{"compound": "Cd₆STe₅", "space_group": "Cm", "method": "PET-OMat-S (machine-learned potential)", "remark": "without LO-TO splitting", "highest-frequency Γ mode without LO–TO splitting [cm^-1]": 236}
{"compound": "cubic perovskite potassium calcium chloride", "method": "WC", "calculated band gap [eV]": 4.75}
{"compound": "B2 NiZn", "method": "DFT-PBE", "DOS near EF (about ±0.2 eV) [states/eV per atom]": 0.596, "relative total energy (P4/mmm phase taken as zero) [meV/atom]": 14.22}
{"compound": "TaW₃S₇Se", "space_group": "P3m1", "system": "+3% biaxial strain in the (0001) plane", "method": "PBE+D3(BJ)", "mean atomic volume [Å³ per atom]": 19.0}
{"compound": "LiMnInF₆", "space_group": "P321", "method": "PBE+U", "mean atomic volume [Å³ per atom]": 13.1}
{"compound": "Al₃P₂As", "space_group": "I-4m2", "method": "GFN1-xTB (tight binding)", "Hill-averaged shear modulus GH [GPa]": 34.80, "polycrystalline Young's modulus (Hill) [GPa]": 89.41, "C11 [GPa]": 123.9, "C12 [GPa]": 29.93, "C13 [GPa]": 53.91, "C33 [GPa]": 98.98}
{"compound": "CoNi₃", "space_group": "I4/mmm", "system": "+3% uniaxial strain along [001]", "method": "DFT-PBEsol", "strain averaged over the two transverse directions [%]": -0.989}
{"compound": "low-temperature Na₂Ti₃Cl₈", "method": "WC", "remark": "doubtful", "me* [m_0]": 4.20}
{"compound": "Ge₂Bi₂S₂Te₃", "space_group": "Cm", "method": "DFT (LDA)", "me* [m_0]": 0.27}
{"compound": "MoSSe", "system": "two-dimensional crystal", "method": "PBE+rVV10L", "remark": "doubtful", "ionization potential (IP) [eV]": 5.30}
{"compound": "K₅RbS₆", "space_group": "Amm2", "method": "PBE+D3", "calculated band gap [eV]": 1.40}
{"compound": "NbAs", "space_group": "I41md", "system": "+3.6% uniaxial strain along [001]", "method": "TPSS", "mean atomic volume [Å³ per atom]": 18.0, "experiment": "unstrained NbAs (I41md): volume 17.39 Å³/atom (diffraction)"}
{"compound": "Au3InBi4", "space_group": "P-3m1", "method": "DFT-PBE", "DOS near EF (about ±0.4 eV) [states/eV per atom]": 0.425}
{"compound": "GaS (gallium(II) sulfide)", "system": "two-dimensional crystal, -0.8% uniaxial strain along a shortest lattice vector", "method": "DFT-PBEsol", "E_vac − E_CBM [eV]": 3.64}
{"compound": "ZnRuPBi", "space_group": "R3m", "method": "DFT-PBE", "mass density [g/cc]": 8.383, "average nearest-neighbour interatomic distance [Å]": 2.530, "cell parameter a [Å]": 3.682, "c [Å]": 20.57, "Zn-site bond length averaged over the 13 nearest neighbours [Å]": 3.218}
{"compound": "CrMoC", "space_group": "I-4m2", "method": "PET-OMat-S (machine-learned potential)", "K0 [GPa]": 205}
{"compound": "MoTaW₂N₄", "space_group": "P2/m", "system": "at 2.5 GPa", "method": "DFT-PBE", "DOS near EF (about ±0.2 eV) [states/eV per atom]": 0.517}
{"compound": "H4PF", "space_group": "P63mc", "method": "DFT-PBEsol", "Hill-averaged shear modulus GH [GPa]": 0.65, "polycrystalline Young's modulus (Hill) [GPa]": 1.81, "C11 [GPa]": 2.70, "C12 [GPa]": 2.04, "C13 [GPa]": 2.33}
{"compound": "ordered Sc₀.₇₅Al₀.₂₅N", "space_group": "Cmmm", "system": "-0.8% biaxial strain in the (001) plane", "method": "DFT-PBEsol", "strain energy [meV/atom]": 2.328, "avg. in-plane stress (+ = tension) [GPa]": -4.146}
{"compound": "diamond (carbon)", "method": "r2SCAN+rVV10", "relative total energy (P63/mmc phase taken as zero) [meV/atom]": 67.71}
{"compound": "PbZrO₂Br₂", "space_group": "P4mm", "method": "PBE+D3(BJ)", "remark": "without LO-TO splitting", "highest-frequency Γ mode without LO–TO splitting [cm^-1]": 506}
{"compound": "LiAlF₄ (lithium tetrafluoroaluminate)", "space_group": "Cmmm", "method": "DFT-PBEsol", "εs": 6.5}
{"compound": "In₄Ga₂P₃As₃", "space_group": "Cm", "system": "-2.25% uniaxial strain along [001], other dimensions held", "method": "DFT-PBEsol", "strain energy [meV/atom]": 4.920, "uniaxial stress (+ tensile, − compressive) [GPa]": -2.792}
{"compound": "NaLiGe₂Ta₂O₁₀", "space_group": "C2", "system": "at 4 GPa", "method": "PET-OMAD-S (machine-learned potential)", "mean atomic volume [Å³ per atom]": 11.9}